Calculations on Si2N2O [Cmc2_1] (-1% uniaxial strain along [100]) with DFT-LDA (remark: without LO-TO splitting) yield a highest zone-center phonon of 1091 cm-1.
With DFT (PBEsol), we obtain for Mo2Ti5C3N4 [Cm] (-3% biaxial strain in the (001) plane) a density of states within about 0.4 eV of the Fermi level of 0.380 states/eV per atom and a mean in-plane stress, positive in tension of -19.20 GPa.
Calculations on monoclinic CoGe [C2/m] (+2.4% biaxial strain in the (001) plane, other dimensions held) with DFT-LDA yield a density of states within about 0.2 eV of the Fermi level of 0.575 states/eV per atom and a mean in-plane stress, positive in tension of 9.094 GPa.
With PET-OMat-S (machine-learned potential), we obtain for Sn2NiCuAg4 [P-4m2] a volume of 17 Å³/atom.
With MACE-MPA-0 (machine-learned potential), we obtain for SnCr3O8 [C2/m] (+0.75% biaxial strain in the (001) plane) an energy relative to the unstrained cell of 0.832 meV/atom and a mean in-plane stress, positive in tension of 1.616 GPa.
With GFN1-xTB (tight binding), we obtain for HgPb4Se5 [I4/mmm] a lowest optical phonon at the zone centre (negative if imaginary) of 19.19 cm⁻¹.
With DFT (PBEsol), we obtain for CoLi2Cl4 [Cmmm] (+1.6% uniaxial strain along [100]) (remark: doubtful) a lattice constant b of 9.989 Å, a lattice constant c of 3.556 Å, a shortest distance from Li to its first shell of neighbours of 2.505 Å and a longest distance from Li to its first shell of neighbours of 2.544 Å. Experimentally, CoLi2Cl4 (low temperature orthorhombic, Cmmm) has a = 7.139, b = 10.19, c = 3.594 Å (3.5 K, neutron powder diffraction, on the paper's own axes).
With DFT (PBEsol), we obtain for TaGe [F-43m] a density of states within about 0.2 eV of the Fermi level of 0.798 states/eV per atom, a mean Fermi velocity of 3.967 10⁵ m/s, an elastic constant C11 of 99.39 GPa, an elastic constant C12 of 89.55 GPa and an elastic constant C44 of -15.94 GPa.
With PET-OMat-S (machine-learned potential), we obtain for Mn2PI [P-6m2] (remark: not the ground state) a volume of 19 Å³/atom.
With DFT (PBEsol), we obtain for In2NSb [R3m] (+1.5% uniaxial strain along [11-20], other dimensions held) a density of states within about 0.2 eV of the Fermi level of 0.349 states/eV per atom, an energy relative to the unstrained cell of 0.999 meV/atom and a uniaxial stress, positive in tension of 1.101 GPa.
Calculations on ordered FeS0.5Se0.5 [P4/nmm] (+3% biaxial strain in the (001) plane, other dimensions held) with r2SCAN+rVV10 (remark: doubtful) yield a density of states within about 0.2 eV of the Fermi level of 0.583 states/eV per atom.
With DFT (PBEsol), we obtain for ZrSi2N4 [P2_1/m] a volume of 12 Å³/atom.
With r2SCAN+rVV10, we obtain for Ge3C2 [Imm2] a calculated band gap of 0.0 eV.
With DFT (PBE), we obtain for LiPS3 [C2/m] (-1% uniaxial strain along [010]) an energy relative to the unstrained cell of 0.208 meV/atom and a uniaxial stress, positive in tension of -0.189 GPa.
Calculations on TiNb5CN5 [P3m1] (at 8 GPa) with PET-OMat-S (machine-learned potential) yield a volume of 11 Å³/atom.
Calculations on wurtzite InAs [P63mc] (at 3 GPa) with DFT (PBE) yield a volume of 28 Å³/atom. When InAs (F-43m) at ambient pressure is measured, the volume is 27.79 Å³/atom (diffraction).